Computed values

strontium silver germanide Sr2Ag2Ge (space group C2/c) by PET-OMat-S (machine-learned potential) => volume 26.7 A^3/atom
B19 MoIr (space group Pmma) by r²SCAN => volume 14.8 A^3/atom; vs measured: volume = 14.64 Å³/atom (diffraction)
potassium rubidium silver oxide K2RbAg3O6 (space group P2/m) by r²SCAN => volume 16.3 A^3/atom
Pb3 S2 Se2 Sn1 (space group C2/m) by r²SCAN => volume 27.5 A^3/atom